DFT results

Ta3TiSi8 (space group C222), neutral H_i defect, 24-site supercell, all Δμ = 0 relative to the elemental phases; r²SCAN; defect formation energy: 1.1 eV
B1 InN; optB88-vdW; mean density of states in a window of roughly ±0.4 eV centred on EF: 0.029 states/eV per atom
hexagonal TaB2, P_B defect, doped with 25% phosphorus and biaxially strained by +0.75% in the (0001) plane; PBE; lattice constant c: 4.202 Å; average nearest-neighbor distance at the 3-coordinate dopant site: 1.981 Å; volume change per atom: 24.99 %
rock-salt BaSe, (001) surface plane, 9.8 Å thick film; LDA (VWN); calculated bandgap energy: 1.8 eV [experiment: bulk BaSe (Fm-3m): band gap = 3.58 eV]
TiO2 (space group Pnma), (001) surface, 4.5 Å film; Buckingham (force field); E_surf: 0.7 J m⁻² [experiment: TiO2 (rutile, P42/mnm): mean surface energy = 2.2 J/m² (calorimetry)]
lautite (CuAsS) (space group Pnma), (100) surface, 11.2 Å film; PBE+D3; E_vac − E_VBM: 4.3 eV
rhombohedral BiAlO3, Hg_Al defect, 1-in-8 replacement; SevenNet-0+D3(BJ) (machine-learned potential); substitution energy E_sub: 8.6 eV
SnBi, thin (001)-oriented layer, thickness of about 10 Å, with substitution of the outermost Sn by Al; PBE+D3(BJ) (remark: doubtful); mean density of states in a window of roughly ±0.2 eV centred on EF: 0.555 states/eV per atom
HgMg4Te5 (space group I-4), (100) surface plane, 5.1 Å thick film; r²SCAN; E_surf: 0.5 J m⁻²
InGaS2 (space group P-6m2), neutral V_Ga defect, 32-site supercell, all Δμ = 0 relative to the elemental phases; PET-OMat-S+D3(BJ) (machine-learned potential); defect formation energy: 2.9 eV
CaAu2Cd, thin (110)-oriented layer, thickness of about 7 Å, with substitution of the outermost Ca by In; PBEsol; mean nearest-neighbour (NN) spacing: 2.901 Å; thickness between the outermost atoms: 5.066 Å; nearest-neighbor distance between a substituted site and the rest of the film: 2.954 Å
Sb2POCl (space group P4/nmm); SevenNet-0 (machine-learned potential); volume: 22 Å^3/atom
WMoN (space group I41md), (110) surface plane, 7.5 Å thick film; PBEsol+SOC; workfunction: 4.3 eV
Pd2PtNi5 (space group P4/mmm); vdW-DF-cx; mean density of states in a window of roughly ±0.4 eV centred on EF: 1.521 states/eV per atom; spin polarization around the Fermi energy: -53.22 %; largest single-site spin moment (m_max): 0.730 μ_B
TiSiC2 (space group Cm), N_C defect (site 3 of 10), 1-in-20 replacement; PBEsol (remark: doubtful: it includes the strain energy of another functional's geometry); substitution energy E_sub: -3.2 eV
TaNbPt2SSe7 (space group Pm); MACE-MPA-0 (machine-learned potential) (remark: doubtful: it includes the strain energy of another functional's geometry); excess enthalpy over a mechanical mixture of Pm Ta2Pt2SSe7 and Pm Nb2Pt2SSe7: 0.298 meV atom⁻¹